Simulation summary

MACE-MPA-0 (machine-learned potential) run on cubic Laves phase HfCr2 finished: V/N = 15 Å3/atom
r2SCAN meta-GGA run on In5AlN6 (space group P3m1) finished: V/N = 15 Å3/atom
PBEsol+D3 run on Mg2CdZnO4 (space group Pmmm, #47) finished: V/N = 10 Å3/atom
PET-MAD-S 1.6 (machine-learned potential) run on Mo2RuIr5Al4 (space group I4/mmm, #139), ε_[100] = -0.8%, uniaxial finished: V/N = 14 Å3/atom
r2SCAN meta-GGA run on Rb2AsOF5 (space group I4mm) finished: V/N = 17 Å3/atom
r2SCAN meta-GGA run on B2 IrAl (space group Pm-3m), +2.25% biaxial strain in the (110) plane finished: V/N = 14 Å3/atom
r²SCAN+rVV10 run on ScInAl2N4 (space group P-4m2, #115) finished: V/N = 13 Å3/atom
DFT (PBEsol) run on La3P2S (space group P-3m1) finished: V/N = 26 Å3/atom
BLYP run on VMn2 (space group I4/mmm, #139) finished: V/N = 12 Å3/atom
r2SCAN meta-GGA run on Sc4Sb3Se (space group Cmmm, #65) finished: V/N = 24 Å3/atom
SevenNet-l3i5+D3(BJ) (machine-learned potential) run on MgCd5Te6 (space group R3, #146) finished: V/N = 35 Å3/atom
WC run on Cs2Al2As2S (space group C2/m, #12), at 8 GPa finished: V/N = 24 Å3/atom
vdW-DF3-opt1 run on HgZnSe2 (space group Pna21, #33) finished: V/N = 26 Å3/atom
r2SCAN meta-GGA run on BaPdGe3 (space group I4mm) finished: V/N = 22 Å3/atom
r2SCAN meta-GGA run on TaZrMoP3 (space group R3, #146) finished: V/N = 16 Å3/atom
optB86b-vdW run on NiSn (space group P63/mmc, #194) finished: V/N = 17 Å3/atom [expt.: volume 18.18 Å³/atom (diffraction)]
DFT (PBEsol) run on W2C (space group I4/mcm, #140) finished: V/N = 12 Å3/atom
r2SCAN meta-GGA run on LaYPtZn (space group Amm2, #38) finished: V/N = 25 Å3/atom
r2SCAN meta-GGA run on InAlAsSb (space group P-4m2, #115) finished: V/N = 29 Å3/atom
DFT (PBEsol) run on Sn8PbSi (space group I-4, #82) finished: V/N = 34 Å3/atom
r2SCAN meta-GGA run on Mg3Zn2Se2Te3 (space group R3m, #160), +2% equibiaxial strain in (10-10) finished: V/N = 30 Å3/atom
HSE06 hybrid DFT run on W3S8O (space group Cmmm, #65) finished: V/N = 26 Å3/atom
HSE06+D3(BJ) run on 1T-SnSe2 (space group P-3m1, #164) finished: V/N = 25 Å3/atom [expt.: volume 25.74 Å³/atom (diffraction)]
DFT-LDA run on monoclinic AgCNS, at 12 GPa finished: V/N = 13 Å3/atom [expt.: AgCNS (C2/c) at ambient pressure: volume 17.71 Å³/atom (diffraction)]